Calculated properties

formula, space group, system, observed, theory, theoretical band gap [eV]
ZrTiSn2Se2, "P4mm, No. 99", at 3 GPa, -, LAK, 0.00
Sr2V2O5, "Pmmm, No. 47", -, -, HSE, 0.00
InAsS2, "R-3m, No. 166", -, -, OFR2, 0.00
YGaN2, "P-3m1, No. 164", -, -, HSE, 1.31
CH4N2Se, "P21212, No. 18", -, -, DD-r2SCANH, 5.42
TaV2C2, "Immm, No. 71", on the lattice of ZrV2C2, -, HSE, 0.00
Sc2Co4MgZn, "Amm2, No. 38", -, -, HISS, 0.00
AlGaNAs, "Pmm2, No. 25", Pmm2 order with 67% unlike pairs, -, HSEsol, 0.00
Pb7SSe5Te, "R3m, No. 160", -, -, GGA-PBEsol, 0.24
Sb2Se2Te, "R-3m, No. 166", -1% uniaxial strain along [11-20], -, DD-RSH-CAM+SOC, 0.52
InAl3As2P2, "P3m1, No. 156", -1.5% uniaxial strain along [11-20], -, HSE, 2.11
SrCu4P3, "P4/mmm, No. 123", -, -, optB86b-vdW, 0.00
hexaiodobenzene (C6I6), -, -2.25% biaxial strain in the (001) plane, -, HSE06+D3, 2.02
MgC2, P42/mnm, +3% biaxial strain in the (100) plane, -, HSE, 3.98
RbHg2ScTe4, "I222, No. 23", -, -, HSE, 2.06
silver aluminium sulfide, "Amm2, No. 38", -, "AgAlS2 (I-42d): band gap 3.13 eV (single crystal, room-temperature gap)", r²SCAN, 0.29